Simulation summary

## hafnium zirconate (I4_1/a)
PBEsol results
volume per atom: 11.0 Å^3/atom

## aluminum orthotantalate (P-4m2)
PBE results
volume per atom: 10.1 Å^3/atom
measured: AlTaO4 (C2/m): volume = 11.73 Å³/atom (diffraction)

## rhombohedral lanthanum aluminium oxide
PBE results
volume per atom: 11.1 Å^3/atom
measured: volume = 11.05 Å³/atom (diffraction)

## B3 aluminium arsenide
PET-OMat-S (machine-learned potential) results
volume per atom: 23.6 Å^3/atom
measured: volume = 22.67 Å³/atom (diffraction)